We ran PBEsol, harmonic on Pb$_{2}$TeSe [R$\bar{3}$m, #166] (element: Te) and found that its 1D u$_{rms}$ (Te, 298 K, PBEsol) is 0.108 Å. We ran HSE06 hybrid DFT on CaAl$_{2}$Sb$_{2}$O$_{7}$ [R32, #155] and found that its atomic volume is 15 Å³/atom. We ran r2SCAN, of the electrons alone, at long wavelengths on sinhalite (MgAlO(BO$_{3}$)) and found that its Δn is 0.051 and its refractive index is 1.692. In experiments on it, the size of the birefringence is 0.038 (sinhalite, at 589 nm) and the refractive index is 1.685 (sinhalite, single crystal, at 589 nm, mean over directions). When a (102) slab of Hf$_{2}$AlGe$_{3}$ [Amm2, #38] is calculated with r2SCAN meta-GGA, the surface formation energy is 1.5 J/m². When GaCrO$_{3}$ [C2/m, #12] is calculated with r2SCAN meta-GGA, the formation energy per atom is -2.3 eV per atom. We ran Boltzmann equation in r2SCAN, with Sb's mass set to 31 on Al$_{2}$SbP [I$\bar{4}$2d, #122] (temperature: 300, mass of: Sb, mass: 31.0) and found that its directionally averaged κ$_{L}$ at 300 K from the r2SCAN phonon BTE with one element's mass altered is 59.65 W/(m·K), its maximum directional κ$_{L}$ at 300 K from the r2SCAN phonon Boltzmann transport equation with one element's mass modified is 60.71 W/(m·K), its lattice thermal conductivity along the least conductive direction at 300 K (BTE, r2SCAN, one element's atomic mass modified) is 57.54 W/(m·K), its lattice thermal conductivity anisotropy κ$_{max}$/κ$_{min}$ at 300 K with one element's mass changed (BTE, r2SCAN) is 1.06, its isotopically pure average lattice thermal conductivity at 300 K (r2SCAN, BTE, one element's mass changed) is 59.84 W/(m·K) and its mean phonon Γ/ω at 300 K (r2SCAN BTE, atomic mass of one species altered) is 0.39 %. We ran the Boltzmann equation for a metal (r2SCAN, scaled by Ziman's formula, with PBEsol's spin-orbit correction) on In5Te6 [C2/m] and found that its resistivity due to phonon scattering at 77 K, calculated with Ziman's formula is 8.38 μΩ cm. When trigonal Se [P3$_{1}$21, #152] is calculated with r2SCAN meta-GGA, the atomic volume is 29 Å³/atom. As measured, it has a volume of 26.10 Å³/atom (diffraction). We ran r2SCAN meta-GGA on the (110) surface of Fe4Ge [I4/m] and found that its electron work function is 4.6 eV. We ran r2SCAN meta-GGA on a (110) slab of Hg$_{4}$BeSe$_{5}$ [I$\bar{4}$, #82] and found that its surface formation energy is 0.3 J/m². We ran r2SCAN meta-GGA on AgS$_{2}$ [Pa$\bar{3}$, #205] and found that its net magnetization is 0.0 μB/atom. We ran r2SCAN meta-GGA on CaNiSn$_{3}$ [Cmmm, #65] and found that its atomic volume is 24 Å³/atom.